R8 Si (space group R-3), neutral Si vacancy (site 1 of 2), 32-atom cell | DFT (LDA) | calculated HOMO-LUMO energy gap ΔE_HL 0.000 eV
Lu3ScS4 (space group No. 221), V_Sc (q = 0) center, 32-atom supercell, referenced to the pure elements | DFT (r2SCAN) (remark: doubtful) | E_f 0.23 eV
NiAs-type CrTe, (10-10) slab, t_film = 14.0 Å | DFT (PBE) (remark: doubtful: it includes the strain energy of another functional's geometry) | specific surface energy 0.40 J/m²
Cd2Hg2S3Se (space group No. 156), (11-20) slab, t_film = 4.3 Å | DFT (PBEsol) | valence band maximum below the vacuum level 5.83 eV
HfZrN (space group No. 65), (100) slab, t_film = 3.7 Å | AM05 | work function φ 3.23 eV
BiFeO3 (space group No. 161) | PET-OMat-S (machine-learned potential) (remark: not the ground state) | mean atomic volume 12.9 Å^3/atom [measured: volume = 12.40 Å³/atom (10 K, diffraction)]
InGaPAs (space group P3m1), neutral As-on-In antisite, 36-atom cell | DFT (PBE) (remark: doubtful) | net spin magnetization integrated over the cell 0.248 μ_B | maximum local spin moment 0.041 μ_B
AuAg3Cu8Sn4 (space group No. 8), Cd_Ag center (next to 1 Ag, 7 Cu and 4 Sn), 1 out of 6 | DFT (PBE) | length of lattice vector a 11.66 angstrom | b-axis lattice constant 8.885 angstrom | c lattice constant 5.871 angstrom | average distance from the impurity site to the 12 nearest atoms 2.928 angstrom | relative change in volume per atom 0.984 %
MgMn2O4 (space group No. 88) | DFT (PBEsol) (remark: not the ground state) | calculated HOMO-LUMO energy gap ΔE_HL 0.021 eV
CdPbSe2 (space group No. 123) | PET-OMAD-S (machine-learned potential) | mean atomic volume 25.5 Å^3/atom
Ge2Si7C3 (space group Cm), neutral C vacancy (site 2 of 3), 36-atom cell, from the pure elements | DFT (r2SCAN) | E_f 0.77 eV
omega-phase Hf, (0001) slab, t_film = 7.1 Å | DFT (LDA) | specific surface energy 1.99 J/m²
rock-salt ScN (space group No. 225), (001) slab, t_film = 4.5 Å | hybrid DFT (HSE06) | calculated direct gap E_g,dir 1.534 eV [measured: bulk ScN (rock-salt, Fm-3m): smallest direct gap = 2.1 eV]
2H-SiC, Ga_Si center, 5.56% Ga doping | TPSS (remark: doubtful) | net spin magnetization integrated over the cell 0.324 μ_B | maximum local spin moment 0.029 μ_B
Pd4Se4Te3S (space group No. 1) | DFT (PBEsol) | average distance between Te and its 3 nearest neighbours 2.665 angstrom
AuAgAl (space group No. 160), (11-20) slab, t_film = 7.4 Å | DFT (PBE) | average DOS within approximately ±0.2 eV of the Fermi level 0.306 states/eV per atom